Simulation summary

At the r2SCAN meta-GGA level, hexagonal LaThRu6B4 (space group P6/mmm) (-1% (10-10) biaxial strain) shows a volume of 13.4 Å³/atom.
At the GGA-PBEsol level, trigonal Ga2NP (space group P3m1) shows a volume of 15.5 Å³/atom.
At the SevenNet-0+D3(BJ) (machine-learned potential) level, TaAs (space group I41md) (-2.25% biaxial strain in the (001) plane) shows a volume of 16.8 Å³/atom.
At the GGA-PBEsol level, orthorhombic MgZn2Se3 (space group Imm2) (+1.5% [001] uniaxial strain) shows a volume of 23.7 Å³/atom.
At the r2SCAN meta-GGA level, hexagonal platinum silicide (PtSi) (space group P6_3/mmc) (external pressure of 12 GPa) shows a volume of 15.0 Å³/atom. As measured, PtSi (Pnma) at ambient pressure has a volume of 14.95 Å³/atom (diffraction).
According to GGA-PBEsol, B1 zinc sulfide has a volume of 15.8 Å³/atom. Experiment gives ZnS (P63mc) a volume of 19.81 Å³/atom (diffraction).
According to PET-OMat-S (machine-learned potential), Y2Si2O7 (space group P21/m) (+1% uniaxial strain along [100]) has a volume of 13.3 Å³/atom. When unstrained Y2Si2O7 (P21/m) is measured, the volume is 12.79 Å³/atom (diffraction).
At the rev-vdW-DF2 level, 2H-molybdenum ditelluride (+1% [11-20] uniaxial strain) shows a volume of 25.5 Å³/atom. In the lab, unstrained MoTe2 (P63/mmc) shows a volume of 24.96 Å³/atom (diffraction).
At the PET-OMat-S (machine-learned potential) level, InAl5P6 (space group Cm) shows a volume of 21.7 Å³/atom.
At the GGA-PBE level, cubic Cs2AuAsF6 (space group Fm-3m) shows a volume of 20.0 Å³/atom.
According to GGA-PBEsol, trigonal ordered Si2.5Ge0.5C2 (space group P3m1) (external pressure of 12 GPa) (remark: doubtful: the cell's symmetry or starting geometry may have kept it from a lower structure) has a volume of 11.1 Å³/atom.
At the MACE-MPA-0 (machine-learned potential) level, cubic MnFeNiAl (space group F-43m) shows a volume of 11.9 Å³/atom.
At the DFT-LDA level, rhombohedral Ta2MoCo9 (space group R3m) (+0.8% (0001) biaxial strain) shows a volume of 11.2 Å³/atom.
At the GGA-PBE level, TiNbCu2 (space group Pmm2) (at 2 GPa) shows a volume of 14.7 Å³/atom.
According to PET-OMat-S (machine-learned potential), cubic Ta3SiC4 (space group P-43m) has a volume of 13.3 Å³/atom.
According to TPSS, D019 Ti3Sn (space group P6_3/mmc) has a volume of 17.6 Å³/atom.